| Formula | Space group | Case | experiment | Method | Remark | Atomic volume [Å³ per atom] |
|---|---|---|---|---|---|---|
| Ta5C3As2 | R-3m | - | - | HSE12s | - | 13.3 |
| TaPdHg2 | P4/mmm | - | - | DFT (LDA) | - | 17.5 |
| Ag3CuIn4Te8 | P-4 | - | - | DFT (r2SCAN) | - | 33.1 |
| SiH4 | I-43m | (111) in-plane biaxial strain of -0.8% | - | HSE06+D3 | doubtful: two programs disagree under rVV10 | 13.9 |
| Pb3S2Te | P-3m1 | P-3m1-ordered, unlike-pair fraction 17% | - | hybrid DFT (HSE06) | - | 29.0 |
| Ti3NbCoAl5 | P4mm | under uniaxial strain of -2% in the [001] direction | - | DFT (r2SCAN) | - | 15.1 |
| VMn2Si | P4/mmm | (001) in-plane biaxial strain of +1.5% | - | DFT (PBEsol) | - | 11.2 |
| CrFe2Co | I-4m2 | - | - | BEEF-vdW | doubtful | 11.5 |
| TiTaNbN3 | P3m1 | - | - | PET-OMat-S (machine-learned potential) | - | 10.5 |
| Gd9ZnGa2 | Cmmm | - | - | SevenNet-0 (machine-learned potential) | - | 28.6 |
| Ni2B | I4/mcm | - | volume = 8.82 Å³/atom (diffraction) | PET-OMAD-S (machine-learned potential) | - | 8.5 |
| Hf3B2 | P4/mbm | - | - | DFT (PBEsol) | - | 14.2 |
| V3Nb2Al | P4/mmm | - | - | HISS+SOC | - | 15.1 |
| MnPtPdCu | F-43m | - | - | DFT (PBEsol) | not the ground state | 13.6 |
| Pd3Ni3Ag2AuSn6 | R3 | (10-10) in-plane biaxial strain of +1% | - | DFT (PBEsol) | - | 17.9 |
| CaMgAg2Al2 | P-3m1 | - | - | SevenNet-0 (machine-learned potential) | doubtful: it relaxed to a cell whose proportions differ from the given one's by over 8% | 20.6 |
| B2 LaP | - | - | LaP (Fm-3m): volume = 27.34 Å³/atom (diffraction) | PBEsol+D3 | - | 22.7 |
| Co3NiAl4 | Im-3m | - | - | DFT (r2SCAN) | doubtful | 11.5 |
| AcLaTl2Te3Se | Pm | - | - | DFT (r2SCAN) | - | 38.2 |
| GaInAl2N4 | C2/m | under uniaxial strain of +1.5% in the [001] direction | - | PET-OMat-S (machine-learned potential) | - | 10.0 |
| alpha-NbO2 | - | (001) in-plane biaxial strain of +0.5% | unstrained NbO2 (I41/a): volume = 11.59 Å³/atom (diffraction) | hybrid DFT (HSE06) | - | 11.7 |
| Rb2AgNiF6 | Fm-3m | - | - | SevenNet-0 (machine-learned potential) | - | 15.7 |
| NpB2 | P6/mmm | - | volume = 11.49 Å³/atom (diffraction) | PET-OMat-S (machine-learned potential) | - | 10.8 |
| BiSe2 | C2/m | (001) in-plane biaxial strain of +0.75% | - | GFN1-xTB (tight binding) | - | 23.8 |
| HfZrV6N8 | Fmmm | - | - | DFT (r2SCAN) | - | 9.6 |
| NaSr3Pd | I4mm | - | - | hybrid DFT (HSE06) | - | 44.4 |
| Sc2InB2N5 | P-1 | - | - | SevenNet-l3i5+D3(BJ) (machine-learned potential) | - | 10.5 |
| Cd5Hg2Te7 | R3m | (0001) in-plane biaxial strain of +3% | - | DFT (PBEsol) | - | 35.5 |
| VTa8 | I4/mmm | - | - | PET-OMAD-S (machine-learned potential) | - | 17.2 |
| orthorhombic BaCu2Se2 | - | (001) in-plane biaxial strain of -1.5% | unstrained BaCu2Se2 (Pnma): volume = 21.78 Å³/atom (diffraction) | DFT (r2SCAN) | - | 21.3 |
| Cd4ZnSeTe4 | Cm | - | - | DFT (r2SCAN) | - | 32.4 |
| PdCoO2 delafossite | - | under uniaxial strain of -1% in the [0001] direction | - | hybrid DFT (HSE06) | - | 10.1 |